Calculated properties

Q: What does PET-OMat-S+D3(BJ) (machine-learned potential) give for RuO$_{4}$ (C2/c) (P = 2 GPa)?
A: The volume is 14.1 Å³/atom.

Task: estimate the r2SCAN result for GeSi$_{7}$ (R3) (biaxially strained by -1% in the (0001) plane) (remark: doubtful).
Answer: electronic density of states near the Fermi level (within about 0.2 eV) 0.080 states/eV per atom

Q: What does PBEsol give for zinc-blende ZnO?
A: The electron effective mass is 0.11 m_e.
In the lab, ZnO (wurtzite, P63mc) shows an electron mass of 0.29 m_e (polaron mass, cyclotron resonance).

Task: estimate the r2SCAN result for MnTlNiO4 (Imma).
Answer: max. atomic spin moment m$_{s}$ 3.690 Bohr magnetons

Q: What does PBEsol give for HfGe$_{2}$Si$_{3}$N$_{8}$ (C2)?
A: The Debye temperature from elastic constants is 605.2 K.

Task: estimate the PBE result for MoOsSe$_{2}$Te$_{2}$ (P2/m).
Answer: electronic density of states near the Fermi level (within about 0.2 eV) 0.542 states/eV per atom

Q: What does LDA give for Nb$_{2}$SSe$_{2}$Te (P3m1) (19% unlike-species pairs, P3m1 ordering) (remark: doubtful: it includes the strain energy of another functional's geometry)?
A: The formation energy per atom is -0.83 eV per atom.

Task: estimate the PBE result for InGaPSb (Pmm2) (biaxially strained by +2.4% in the (100) plane).
Answer: lattice constant a 4.196 Å, b-axis lattice constant 4.420 Å, unit cell dimension c 6.271 Å, density 4.816 g cm⁻³, mean nearest-neighbor separation 2.586 Å and shortest Sb–neighbor distance in the first coordination shell 2.705 Å

Q: What does WC give for Cs2PdF6 (Fm-3m)?
A: The electron effective mass is 3.86 m_e.

Q: What does PBE give for ZnTe (P63mc)?
A: The harmonic mean of the directional hole effective masses is 0.212 m_e.
In the lab, ZnTe (zinc blende, F-43m) shows a hole mass of 0.6 m_e (single value).

Task: estimate the r2SCAN result for GeSiO$_{4}$ (Cmmm) (constrained to the SnSiO$_{4}$ lattice).
Answer: harmonic mean of the directional hole effective masses 1.438 m_e

Task: estimate the MEAM (force field) result for Fe$_{2}$CoNi$_{2}$ (R$\bar{3}$m) (biaxially strained by +1.5% in the (0001) plane).
Answer: volume 11.5 Å³/atom

Q: What does PBEsol give for C14 YMg2 (P63/mmc)?
A: The electronic density of states near the Fermi level (within about 0.4 eV) is 1.112 states/eV per atom.

Q: What does r2SCAN+D4 give for SbGaSe$_{2}$Te (Pm)?
A: The electronic density of states near the Fermi level (within about 0.2 eV) is 0.294 states/eV per atom.

Task: estimate the SevenNet-0 (machine-learned potential) result for LaAlSi (I41md) (-2.4% biaxial strain in the (001) plane).
Answer: volume 22.4 Å³/atom

Q: What does RPBE give for KMgSb (P4/nmm) (on the lattice of KMgBi)?
A: The Hill shear modulus is 11.11 GPa, the Young's modulus (Voigt–Reuss–Hill average) is 25.97 GPa, the single-crystal elastic constant C11 is 39.65 GPa, the single-crystal elastic constant C12 is 3.36 GPa and the single-crystal elastic constant C13 is 6.43 GPa.

Q: What does r2SCAN+D3(BJ) give for CsCl-type CsI?
A: The VRH Poisson's ratio is 0.239, the longitudinal sound velocity v$_{l}$ (polycrystalline) is 2.330 km/s, the isotropic aggregate V$_{S}$ is 1.364 km/s and the Debye temperature from elastic constants is 124.2 K.
In experiments on it, the Poisson's ratio is 0.258 (CsCl type, 298 K, Hill average of measured single-crystal constants, ultrasonic pulse), the longitudinal speed of sound is 2.212 km/s (CsCl structure, polycrystal, derived from elastic constants and density, VRH average), the transverse speed of sound is 1.276 km/s (CsCl type, 286 K, Hill average of single-crystal elastic constants, ultrasonic pulse) and the Debye temperature is 102 K.

Task: estimate the LDA result for trigonal ordered AlTe₀.₂₅Se₀.₂₅S₀.₅ (No. 156) ([112̄0] axis strained uniaxially by +2%) (remark: doubtful: the gap is so narrow that the bands may be inverted).
Answer: harmonic mean of the directional hole effective masses 0.299 m_e

Q: What does PBE give for PtNiTe$_{2}$ (P$\bar{3}$m1) (+1.5% [1$\bar{1}$00] uniaxial strain, lateral dimensions fixed)?
A: The mean nearest-neighbor separation is 2.718 Å, the shortest Te–neighbor distance in the first coordination shell is 2.726 Å and the maximum distance from Te to its first-shell neighbors is 2.834 Å.

Q: What does PBE give for Mg$_{3}$Cu$_{4}$O$_{7}$ (R3m)?
A: The magnetization M is 0.07 μ_B/atom.

Q: What does r2SCAN give for WMo$_{3}$N$_{4}$ (C2/m) (biaxially strained by +2.4% in the (100) plane)?
A: The volume is 10.4 Å³/atom.

Task: estimate the GFN1-xTB (tight binding) result for B$_{5}$NP$_{4}$ (Cm).
Answer: lowest zone-center optical phonon frequency (negative if imaginary) 188.9 cm^-1

Task: estimate the MACE-MPA-0 (machine-learned potential) result for B2 CoAl (constrained to the CoFe lattice).
Answer: longitudinal sound velocity v$_{l}$ (polycrystalline) 7.376 km/s, isotropic aggregate V$_{S}$ 4.301 km/s and Debye temperature from elastic constants 626.4 K
As measured, unstrained CoAl (Pm-3m) has a Debye temperature of 630 K (calorimetric, adiabatic low-temperature calorimetry).

Q: What does SevenNet-0 (machine-learned potential) give for Zn$_{3}$GaAlO$_{6}$ (R3m)?
A: The volume is 11.2 Å³/atom.